compound  space group  system  method  remark  calculated E_gap [eV]  expt.
TiTaCu2  P-6m2, no. 187  -  HSE06  -  0.0  -
CaAl2S4  I422, no. 97  on the lattice of SrAl2S4  DD-RSH-CAM  -  5.2  unstrained CaAl2S4 (Fddd): band gap 4.63 eV (single crystal, 300 K, optical energy gap)
CaLi2Zn2  I4/mmm, no. 139  on the lattice of CaCu2Zn2  AM05  -  0.0  -
HfZrS2Te2  Cm  -  r2SCAN+D3(BJ)  doubtful: the gap is so narrow that the bands may be crossed or inverted  0.0  -